{"formula": "Cu2CdGeS3Te", "sg": "Cm", "xc": "r2SCAN", "a-axis length [angstrom]": 8.031, "cell length b [angstrom]": 7.993, "unit-cell edge length c [angstrom]": 6.673, "theoretical density [g/cm^3]": 5.109, "average distance from each atom to its closest neighbor [angstrom]": 2.350, "lattice parameter β (conventional cell) [°]": 125.6}
{"formula": "BaAg2HfSeS3", "sg": "P1", "xc": "PET-OMat-S+D3(BJ) (machine-learned potential)", "bulk modulus B0 [GPa]": 38}
{"formula": "PtRhB2", "sg": "I-4m2", "case": "at 1.5 GPa", "xc": "PET-MAD-S 1.6 (machine-learned potential)", "lowest optical phonon frequency at Γ (imaginary shown as negative) [1/cm]": 131.1}
{"formula": "Au7Pt", "sg": "Fm-3m", "xc": "PET-OMAD-S (machine-learned potential)", "enthalpy of formation [eV atom⁻¹]": 0.01}
{"formula": "MgSiF6", "sg": "Fm-3m", "xc": "AFQMC", "E_coh per atom [eV atom⁻¹]": 5.050}
{"formula": "Ta2ZnAl", "sg": "I4/mmm", "case": "with the lattice vectors of Ta2AuAl", "xc": "SOGGA", "remark": "doubtful", "⟨vF⟩ [10⁵ m/s]": 5.327, "ħω_p,c [eV]": 4.277, "c-axis resistivity–mean free path product [10⁻¹⁶ Ω m²]": 15.61}
{"formula": "zinc-blende BAs", "case": "[110], [001] shear strain component = +1.12%", "xc": "r2SCAN0", "calculated minimum vertical band gap [eV]": 4.694, "measured": "unstrained BAs (zinc blende, F-43m): smallest direct gap = 4.12 eV (300 K, spectroscopic ellipsometry)"}
{"formula": "Cd3Sn", "sg": "Pm-3m", "xc": "PBEsol", "direction-averaged resistivity scaling figure of merit (ρ0λ) [10⁻¹⁶ Ω m²]": 7.693, "ν_VRH": 0.433, "speed of sound (longitudinal, polycrystalline) [km/s]": 2.813, "transverse wave speed cT in a polycrystalline solid [km/s]": 0.965, "Debye temperature ΘD from the average sound velocity [K]": 115.4}